DFT-PBEsol predicts that In3BiO7 (Cmcm) has a mean atomic volume of 12.8 Å³ per atom.

r2SCAN+rVV10 predicts that BiSbSe2Te (P2_1/m) (at 3 GPa) has a mean atomic volume of 28.0 Å³ per atom.

DFT-r2SCAN predicts that ScInS3 (R3c) has a mean atomic volume of 21.8 Å³ per atom.

DFT-HSE06 gives Sc4PdNi2Cu (R-3m) (+0.5% biaxial strain in the (10-10) plane) a mean atomic volume of 16.8 Å³ per atom.

DFT-PBEsol predicts that K2CoF2Br2 (C2/m) (-1% biaxial strain in the (001) plane) (remark: doubtful: the cell isn't fully relaxed) has a mean atomic volume of 21.8 Å³ per atom.

DFT-r2SCAN predicts that LiAgGa2Te4 (I-4) has a mean atomic volume of 30.3 Å³ per atom.

DFT-HSE06 gives Ti6AlSiC4 (P-6m2) a mean atomic volume of 12.2 Å³ per atom.

SCAN+rVV10 predicts that BaGeF6 (Fm-3m) has a mean atomic volume of 20.8 Å³ per atom. As measured, BaGeF6 (R-3m) has a volume of 13.63 Å³/atom (diffraction).